Simulation summary

CsP₇ (Pbcm) by r²SCAN and r²SCAN+rVV10 => static k value 7.6
strontium molybdate (SrMoO₄) (P2₁/c) by r2SCAN => static k value 9.1; vs experiment: SrMoO4 (I41/a): static permittivity 9.49 (ceramic, microwave frequency)
BiScS₃ (R3c) by r2SCAN => static k value 39.5
KBiP₂S₆ (P2₁) by r2SCAN => static k value 14.0
PbBiVO₅ (P1̄) by r2SCAN => static k value 23.7
Ag₂Mn₃V₃O₁₂ (C2/c) by r²SCAN+U and HSE06 => static k value 12.6
Mg₂ZnMoN₄ (I4̄2m) by r2SCAN => static k value 11.6
C₁₃H₉MnNO₅ (Imma) by r²SCAN+rVV10 and HSE06 (remark: has imaginary modes) => static k value 4.0
tetragonal yttrium pyrogermanate by r2SCAN => static k value 10.8
cristobalite-like germanium diselenide (I4̄2d) by r²SCAN and r²SCAN+rVV10 => static k value 9.8
rubidium periodate (RbIO₄) (I4₁/a) by r2SCAN => static k value 5.3
Ba2NiTeO6 (R-3m) by r²SCAN+U and HSE06 (remark: has imaginary modes) => static k value 16.4
CuAlSeS (Cc) by r2SCAN => static k value 8.4
SrNbF₇ (P2₁/m) by r2SCAN => static k value 8.8
benitoite-type KMgP₃O₉ by r2SCAN => static k value 5.2
scheelite-type BaWO4 (I41/a) by r2SCAN => static k value 8.7; vs experiment: static permittivity 8.2 (ceramic, microwave frequency, sintered)
Rb₄CdV₅O₁₅Cl (P4) by r2SCAN => static k value 10.7
Rb2W2O7 (P21/c) by r2SCAN => static k value 13.9
silver dichromate (Ag₂Cr₂O₇) (P1̄) by r2SCAN => static k value 10.1
Mg₂ZnWN₄ (I4̄2m) by r2SCAN => static k value 10.3
BaLuCuFeO₅ (P4mm) by r²SCAN+U and HSE06 => static k value 17.9
Nd2TeS2 (P-3m1) by r²SCAN and r²SCAN+rVV10 => static k value 15.2
KZnAs (P6₃/mmc) by r²SCAN and r²SCAN+rVV10 => static k value 11.6
Fe(C₄H₄N₈)(SCN)₂·2H₂O (P1̄) by r²SCAN and r²SCAN+rVV10 => static k value 6.1
TaOI₂ (C2/m) by r²SCAN and r²SCAN+rVV10 => static k value 20.2
CuZrNS (R3̄m) by r2SCAN => static k value 21.4
ZrOSe (P2₁3) by r2SCAN => static k value 18.7
CoSn₂O₅ (Cmcm) by r²SCAN+U and PBEsol+U => static k value 10.2
Bi4V2O11 (Cm) by r2SCAN => static k value 24.9; vs experiment: Bi4V2O11 (phase not stated): static permittivity 63 (ceramic, combustion-synthesised)
magnesium tantalate (MgTa₂O₆) (Pmn2₁) by r2SCAN => static k value 73.3; vs experiment: MgTa2O6 (P42/mnm): static permittivity 30.5 (powder, microwave dielectric measurement)
Zn3V2O8 (Cmce) by r2SCAN => static k value 13.1
NiCoF₄ (Cmmm) by r²SCAN+U and HSE06 => static k value 5.3